Calculated properties

Ba$_{2}$O$_{6}$SnTi in #25, -2% (001) biaxial strain / DFT-PBE / lattice parameter a 4.019 angstrom / b-axis length 7.984 angstrom / cell length c 4.259 angstrom / ρ$_{calc}$ 6.528 g/cm³ / average nearest-neighbor distance 2.129 angstrom / minimum distance from Ba to its nearest neighbors 2.807 angstrom
Rh$_{2}$Si$_{2}$Y in #139, pressurized to 4 GPa / DFT (r2SCAN) / lattice parameter a 4.014 angstrom / cell length c 9.865 angstrom / ρ$_{calc}$ 7.333 g/cm³ / average nearest-neighbor distance 2.514 angstrom / minimum distance from Si to its nearest neighbors 2.373 angstrom / distance from Si to its farthest first-shell neighbor 2.401 angstrom; vs experiment: Rh2Si2Y (I4/mmm) at ambient pressure: a = 4.018, c = 9.897 Å (powder, X-ray diffraction)
BiGeSb$_{3}$Te$_{7}$ in #156 / rev-vdW-DF2 / lattice parameter a 4.325 angstrom / cell length c 23.73 angstrom / ρ$_{calc}$ 6.652 g/cm³ / average nearest-neighbor distance 3.044 angstrom
Zr2Br5Cl3 in P1, -2.4% biaxial strain in the (010) plane / PBE+D3(BJ) / lattice parameter a 6.216 angstrom / b-axis length 6.527 angstrom / cell length c 7.576 angstrom / ρ$_{calc}$ 3.854 g/cm³ / average nearest-neighbor distance 2.485 angstrom / minimum distance from Cl to its nearest neighbors 2.331 angstrom
CrNa$_{4}$O$_{5}$Pd in #63 / PBE+U / lattice parameter a 9.566 angstrom / b-axis length 5.829 angstrom / cell length c 10.47 angstrom
Ga2Se3 in P6122 / DFT-PBEsol / lattice parameter a 6.670 angstrom / cell length c 19.16 angstrom / ρ$_{calc}$ 5.079 g/cm³ / average nearest-neighbor distance 2.389 angstrom / minimum distance from Se to its nearest neighbors 2.355 angstrom / distance from Se to its farthest first-shell neighbor 2.495 angstrom
HfZnO3 in R32, +0.75% uniaxial strain along [0001] / DFT-PBEsol / lattice parameter a 5.245 angstrom / cell length c 14.63 angstrom / ρ$_{calc}$ 8.341 g/cm³ / average nearest-neighbor distance 2.024 angstrom / minimum distance from Hf to its nearest neighbors 2.030 angstrom / distance from Hf to its farthest first-shell neighbor 2.161 angstrom
C$_{2}$SiTi in #160 / DFT-PBEsol / lattice parameter a 3.169 angstrom / cell length c 15.99 angstrom / ρ$_{calc}$ 3.582 g/cm³ / average nearest-neighbor distance 1.927 angstrom / minimum distance from Ti to its nearest neighbors 1.990 angstrom / distance from Ti to its farthest first-shell neighbor 2.068 angstrom
Si$_{2}$Zr in #63, -0.5% (001) biaxial strain / DFT-PBEsol / lattice parameter a 3.654 angstrom / b-axis length 14.49 angstrom / cell length c 3.670 angstrom / ρ$_{calc}$ 5.037 g/cm³ / average nearest-neighbor distance 2.564 angstrom / minimum distance from Si to its nearest neighbors 2.412 angstrom; vs experiment: Si2Zr (Cmcm): a = 3.72, b = 14.76, c = 3.67 Å (diffraction, on the paper's own axes); unstrained Si2Zr (C49, Cmcm): density = 4.9 g/cm³ (x-ray)
BaAg2ZrTe4 in Cmm2, +3% uniaxial strain along [100] / DFT-PBE / lattice parameter a 9.083 angstrom / b-axis length 10.60 angstrom / cell length c 5.944 angstrom / ρ$_{calc}$ 5.538 g/cm³ / average nearest-neighbor distance 2.853 angstrom / minimum distance from Zr to its nearest neighbors 2.732 angstrom
VWO5 in I4mm, at 4.5 GPa / DFT-PBEsol / lattice parameter a 5.070 angstrom / cell length c 8.704 angstrom / ρ$_{calc}$ 4.673 g/cm³ / average nearest-neighbor distance 1.794 angstrom / minimum distance from V to its nearest neighbors 1.759 angstrom / distance from V to its farthest first-shell neighbor 1.809 angstrom
NbSe$_{8}$Ta in #89, +1.6% (001) biaxial strain / DFT-PBE / lattice parameter a 6.088 angstrom / cell length c 6.457 angstrom / ρ$_{calc}$ 6.284 g/cm³ / average nearest-neighbor distance 2.628 angstrom / minimum distance from Se to its nearest neighbors 2.611 angstrom / distance from Se to its farthest first-shell neighbor 2.700 angstrom
LaNbO$_{6}$Pb$_{2}$ in #38, +0.75% (001) biaxial strain / DFT-PBE / lattice parameter a 8.106 angstrom / b-axis length 6.624 angstrom / cell length c 6.988 angstrom / ρ$_{calc}$ 6.569 g/cm³ / average nearest-neighbor distance 2.088 angstrom / minimum distance from O to its nearest neighbors 1.822 angstrom
CCo$_{3}$Ta$_{3}$ in #227 / DFT-PBE / lattice parameter a 11.30 angstrom; vs experiment: a = 11.618 Å (eta (filled Ti2Ni type))
AsGaLuP in #25, -1.6% (010) biaxial strain / DFT-PBEsol / lattice parameter a 3.985 angstrom / b-axis length 4.191 angstrom / cell length c 6.004 angstrom / ρ$_{calc}$ 5.806 g/cm³ / average nearest-neighbor distance 2.468 angstrom / minimum distance from Lu to its nearest neighbors 2.619 angstrom
AgCdHf$_{2}$ in #99, -1.5% (001) biaxial strain / DFT-PBE / lattice parameter a 3.151 angstrom / cell length c 8.332 angstrom / ρ$_{calc}$ 11.58 g/cm³ / average nearest-neighbor distance 2.995 angstrom / minimum distance from Ag to its nearest neighbors 2.951 angstrom / distance from Ag to its farthest first-shell neighbor 3.151 angstrom
PtCu3Sn4 in P2/m / DFT-PBEsol / lattice parameter a 5.140 angstrom / b-axis length 4.143 angstrom / cell length c 7.056 angstrom / ρ$_{calc}$ 9.511 g/cm³ / average nearest-neighbor distance 2.619 angstrom / β angle of the conventional unit cell 90.16 °
Ru4Ir in Cm, -3% uniaxial strain along [010] / DFT-PBEsol / lattice parameter a 9.794 angstrom / b-axis length 2.619 angstrom / cell length c 10.36 angstrom / ρ$_{calc}$ 14.95 g/cm³ / average nearest-neighbor distance 2.618 angstrom / minimum distance from Ir to its nearest neighbors 2.619 angstrom
layered perovskite MoO$_{4}$Sr$_{2}$ / DFT-PBEsol / lattice parameter a 3.873 angstrom / cell length c 12.80 angstrom / ρ$_{calc}$ 5.798 g/cm³ / average nearest-neighbor distance 2.114 angstrom; vs experiment: a = 3.917, c = 12.859 Å (K2NiF4 type, tetragonal, powder X-ray diffraction)
Cu$_{3}$S$_{2}$Se in #187, -4.5% (0001) biaxial strain / DFT-PBEsol / lattice parameter a 3.630 angstrom / cell length c 17.02 angstrom / ρ$_{calc}$ 5.707 g/cm³ / average nearest-neighbor distance 2.188 angstrom / minimum distance from Cu to its nearest neighbors 2.096 angstrom / distance from Cu to its farthest first-shell neighbor 2.310 angstrom
Bi$_{2}$SbTe$_{3}$ in #164, -1.6% (0001) biaxial strain / DFT (r2SCAN) / lattice parameter a 4.680 angstrom / cell length c 10.36 angstrom / ρ$_{calc}$ 7.797 g/cm³ / average nearest-neighbor distance 3.196 angstrom / minimum distance from Sb to its nearest neighbors 3.173 angstrom / distance from Sb to its farthest first-shell neighbor 3.173 angstrom
Ge$_{9}$Sn in #44, -2% (100) biaxial strain / DFT (r2SCAN) / lattice parameter a 4.116 angstrom / b-axis length 19.98 angstrom / cell length c 5.648 angstrom / ρ$_{calc}$ 5.521 g/cm³ / average nearest-neighbor distance 2.439 angstrom / minimum distance from Sn to its nearest neighbors 2.575 angstrom
CoNiSi$_{4}$ in #166 / DFT-PBEsol / lattice parameter a 3.768 angstrom / cell length c 18.50 angstrom / ρ$_{calc}$ 5.034 g/cm³ / average nearest-neighbor distance 2.290 angstrom
GeSb2SeTe3 in Imm2 / DFT (r2SCAN) / lattice parameter a 5.940 angstrom / b-axis length 6.073 angstrom / cell length c 12.34 angstrom / ρ$_{calc}$ 5.803 g/cm³ / average nearest-neighbor distance 2.773 angstrom / minimum distance from Se to its nearest neighbors 2.430 angstrom